Calculations on Sr2La2MgTi3O12 (P1) with DFT-r2SCAN yield an electronic permittivity of 5.11, an ionic permittivity of 106, a refractive index of 2.26, a birefringence of 0.032, a reflectance below the gap of 0.149 and an electronic polarisability of 33.3 Å³ per formula unit. With DFT-HSE06, we obtain for Nd2NiO4 (Cmce) an electronic permittivity of 4.55, a refractive index of 2.13, a birefringence of 0.101, a reflectance below the gap of 0.131 and an electronic polarisability of 11.9 Å³ per formula unit. Calculations on PdIn6Ga2O8 (Fm-3m) with DFT-HSE06 yield an electronic permittivity of 6.09, a refractive index of 2.47, a birefringence of 0.000, a reflectance below the gap of 0.179 and an electronic polarisability of 37.7 Å³ per formula unit. With DFT-HSE06, we obtain for Gd5Mo2O12 (P1) an electronic permittivity of 4.60, a refractive index of 2.14, a birefringence of 0.320, a reflectance below the gap of 0.133 and an electronic polarisability of 34.1 Å³ per formula unit. With DFT-r2SCAN, we obtain for perovskite CsCaH3 (Pm-3m) an electronic permittivity of 3.22, an ionic permittivity of 5.06, a refractive index of 1.80, a birefringence of 0.000, a reflectance below the gap of 0.081 and an electronic polarisability of 9.91 Å³ per formula unit. With DFT-r2SCAN, we obtain for kononovite (NaMg(SO4)F) an electronic permittivity of 2.28, an ionic permittivity of 6.92, a refractive index of 1.51, a birefringence of 0.016, a reflectance below the gap of 0.041 and an electronic polarisability of 6.53 Å³ per formula unit. With DFT-HSE06, we obtain for Zn2SiS4 (I-42m) an electronic permittivity of 4.90, a refractive index of 2.21, a birefringence of 0.017, a reflectance below the gap of 0.143 and an electronic polarisability of 19.5 Å³ per formula unit. With DFT-HSE06, we obtain for AgScTe2 (P-3m1) an electronic permittivity of 11.9, a refractive index of 3.45, a birefringence of 0.117, a reflectance below the gap of 0.303 and an electronic polarisability of 19.5 Å³ per formula unit. Calculations on Sr2CaMgSe4 (P2/m) with DFT-HSE06 yield an electronic permittivity of 5.09, a refractive index of 2.26, a birefringence of 0.008, a reflectance below the gap of 0.149 and an electronic polarisability of 29.3 Å³ per formula unit. With r2SCAN and r2SCAN+rVV10, we obtain for orthorhombic Ga2Se3 an electronic permittivity of 6.97, an ionic permittivity of 3.32, a refractive index of 2.64, a birefringence of 0.035, a reflectance below the gap of 0.203 and an electronic polarisability of 19.6 Å³ per formula unit. As measured, Ga2Se3 (F-43m) has a refractive index of 2.7 (Wemple-DiDomenico fit to the index from reflectance below the gap). As measured, Ga2Se3 (phase not stated) has an electronic permittivity of 8.9. Calculations on Zn2MnF6 (R3) with r2SCAN+U and HSE06 yield an electronic permittivity of 2.20, an ionic permittivity of 4.09, a refractive index of 1.48, a birefringence of 0.011, a reflectance below the gap of 0.038 and an electronic polarisability of 7.94 Å³ per formula unit. With DFT-HSE06, we obtain for Li2PtO3 (C2/m) an electronic permittivity of 4.69, a refractive index of 2.17, a birefringence of 0.389, a reflectance below the gap of 0.135 and an electronic polarisability of 7.32 Å³ per formula unit.